Ca$_{3}$HfCAs$_{2}$ (space group P-6m2) by MACE-MPA-0 (machine-learned potential) (remark: without LO-TO splitting) => highest-frequency Γ mode without LO–TO splitting 474 1/cm
aluminum chloride, ultrathin sheet, isotropic in-plane strain of +2% by PET-OMat-S (machine-learned potential) (remark: without LO-TO splitting) => highest-frequency Γ mode without LO–TO splitting 456 1/cm
GeSi$_{3}$ (space group R3m), (0001) plane strained biaxially by +1.5% by GFN1-xTB (tight binding) (remark: without LO-TO splitting) => highest-frequency Γ mode without LO–TO splitting 418 1/cm; vs measured: Si0.75Ge0.25 (diamond-type random alloy, Fd-3m): highest zone-centre phonon = 502 cm⁻¹ (film, 300 K, Raman scattering)
BST50 (space group Fm-3m) by PET-OMAD-S+D3(BJ) (machine-learned potential) (remark: without LO-TO splitting) => highest-frequency Γ mode without LO–TO splitting 800 1/cm
platinum disulfide, ultrathin sheet by CHGNet 0.3.0 (machine-learned potential) (remark: without LO-TO splitting) => highest-frequency Γ mode without LO–TO splitting 312 1/cm
FeCo$_{3}$Pt$_{2}$ (space group P3m1) by EAM (force field) (remark: without LO-TO splitting) => highest-frequency Γ mode without LO–TO splitting 310 1/cm
CsLiNb$_{2}$O$_{6}$ (space group R3m) by MACE-MPA-0 (machine-learned potential) (remark: without LO-TO splitting) => highest-frequency Γ mode without LO–TO splitting 830 1/cm
ZrGeO4 (space group P21) by rigid-ion Morse (force field) (remark: doubtful: it relaxed to a cell whose proportions differ from the given one's by over 8%; without LO-TO splitting) => highest-frequency Γ mode without LO–TO splitting 922 1/cm; vs measured: ZrGeO4 (I41/a): highest zone-centre phonon = 802 cm⁻¹ (powder, Raman spectroscopy)
HfZr4N5 (space group I4/m) by MACE-MPA-0 (machine-learned potential) (remark: without LO-TO splitting) => highest-frequency Γ mode without LO–TO splitting 482 1/cm
WSeTe, ultrathin sheet, isotropic in-plane strain of +2.4% by PBE (remark: without LO-TO splitting) => highest-frequency Γ mode without LO–TO splitting 266 1/cm
L10 MnGa, under 6 GPa pressure by r²SCAN (remark: without LO-TO splitting) => highest-frequency Γ mode without LO–TO splitting 278 1/cm
tungsten disulfide, ultrathin sheet, isotropic in-plane strain of -1% by SevenNet-0+D3(BJ) (machine-learned potential) (remark: without LO-TO splitting) => highest-frequency Γ mode without LO–TO splitting 419 1/cm
SbAlSe$_{2}$Te, ultrathin sheet by PET-OMat-S+D3(BJ) (machine-learned potential) (remark: without LO-TO splitting) => highest-frequency Γ mode without LO–TO splitting 294 1/cm
WC-type niobium nitride, (10-10) plane strained biaxially by -2.4% by PBE (remark: without LO-TO splitting) => highest-frequency Γ mode without LO–TO splitting 575 1/cm
WMo2 (space group P-3m1), +3.6% biaxial strain in the (0001) plane, other dimensions held by PBEsol (remark: without LO-TO splitting) => highest-frequency Γ mode without LO–TO splitting 201 1/cm
NiHg$_{4}$ (space group Im-3m) by LDA (remark: without LO-TO splitting) => highest-frequency Γ mode without LO–TO splitting 234 1/cm